Formula & Symmetry & Case & Functional & Remark & ε(0) & experiment \\
\hline
PdF$_{4}$ & Fdd2, No. 43 & +0.8% (001) biaxial strain & DFT-r2SCAN & - & 5.0 & - \\
ZnCd2C3N6 & C2/m & -1% biaxial strain in the (010) plane & DFT-PBEsol & - & 13.3 & - \\
LT-Mo$_{2}$ZrO$_{8}$ & - & -1.6% (001) biaxial strain & DFT-r2SCAN & - & 11.8 & - \\
NbInF$_{6}$ & Fm$\bar{3}$m, No. 225 & - & DFT-PBEsol & - & 8.6 & - \\
Ga$_{2}$CaSe$_{4}$ & I422, No. 97 & - & DFT-r2SCAN & - & 15.0 & - \\
Ba$_{3}$SiSe$_{2}$S$_{2}$O & Cm, No. 8 & - & DFT-PBEsol & - & 12.9 & - \\
CsRb3TeSe & I212121 & - & DFT-PBEsol & - & 6.4 & - \\
ZrPtGe & F-43m & - & DFT-PBEsol & - & 20.8 & - \\
Lu$_{3}$LaO$_{6}$ & Pmn2$_{1}$, No. 31 & - & DFT-r2SCAN & - & 25.2 & - \\
VCa$_{2}$AsO$_{7}$ & Cm, No. 8 & -0.5% uniaxial deformation along [100] & DFT-PBEsol & - & 9.1 & - \\
B$_{3}$As$_{2}$Sb & Imm2, No. 44 & -1.2% (010) biaxial strain & DFT-PBEsol & doubtful & 10.8 & - \\
Ag$_{2}$CaBaTe$_{2}$F$_{2}$ & P4mm, No. 99 & under 1 GPa pressure & DFT-PBEsol & - & 15.9 & - \\
Li$_{2}$O & Fm$\bar{3}$m, No. 225 & +0.8% (110) biaxial strain & AM05 & - & 7.8 & Li2O (Fm-3m): static permittivity = 8.06 (by infrared reflectivity, on a single crystal) \\
V$_{2}$MgS$_{6}$ & C2/m, No. 12 & +3% (001) biaxial strain, out-of-plane dimension fixed & DFT-r2SCAN & doubtful & 20.7 & - \\
Sr2AsBr & #166 & +2.4% biaxial strain in the (0001) plane & DFT-r2SCAN & - & 12.4 & - \\
Sr2TaNbF14 & Pm & +0.75% biaxial strain in the (001) plane & DFT-PBEsol & - & 10.1 & - \\
La$_{3}$NOSe$_{2}$ & C2/m, No. 12 & - & DFT-r2SCAN & - & 19.6 & - \\
CaLa2SnO6 & R3 & - & DFT-PBEsol & - & 20.9 & - \\
Ba$_{3}$Se$_{2}$Te & P$\bar{3}$m1, No. 164 & - & N12 & - & 14.6 & - \\
Al$_{2}$Cu$_{2}$S$_{3}$Te & C2, No. 5 & +1.5% (100) biaxial strain & DFT-PBEsol & doubtful & 10.0 & - \\
SnCaRb$_{2}$O$_{4}$ & P2/m, No. 10 & - & DFT-PBEsol & - & 13.4 & - \\
zinc blende CdS & - & +1.6% uniaxial deformation along [111] & DFT-r2SCAN & - & 9.2 & unstrained CdS (P63mc): static permittivity = 9.5 (single crystal, surface-wave substrate) \\
Rb$_{5}$Cs$_{3}$S$_{4}$ & Pm, No. 6 & - & DFT-PBEsol & - & 10.0 & - \\
KI$_{2}$ & P$\bar{1}$, No. 2 & - & DFT-PBEsol & - & 11.3 & - \\
MgRbAsBr$_{6}$ & P312, No. 149 & - & DFT-PBEsol & - & 9.7 & - \\
SnCsF$_{3}$ & R3c, No. 161 & - & DFT-r2SCAN & - & 6.3 & - \\
SrO$_{2}$ & Cmcm, No. 63 & +1% (001) biaxial strain & DFT-r2SCAN & - & 6.5 & - \\
YAcNa$_{2}$TeS$_{3}$ & Pm, No. 6 & - & DFT-PBEsol & - & 14.3 & - \\
TaAgO$_{3}$ & C2/m, No. 12 & - & DFT-r2SCAN & - & 16.2 & TaAgO3 (R3c): static permittivity = 150 (powder, dielectric measurement at 1 MHz) \\
Cu2MgSiTe4 & I-42m & - & DFT-PBEsol & doubtful & 12.9 & - \\
Rb$_{4}$SSe & P4/mmm, No. 123 & -1% (001) biaxial strain & DFT-r2SCAN & - & 5.7 & - \\
ZrHfO$_{4}$ & Pmn2$_{1}$, No. 31 & +3% uniaxial deformation along [100] & DFT-r2SCAN & - & 28.7 & Hf0.5Zr0.5O2 (alloy, Pca21): static permittivity = 33.66 (at 100 kHz, 12 nm ALD ferroelectric film between TiN electrodes, annealed at 500 °C, from butterfly-shaped voltage sweep, capacitance-voltage) \\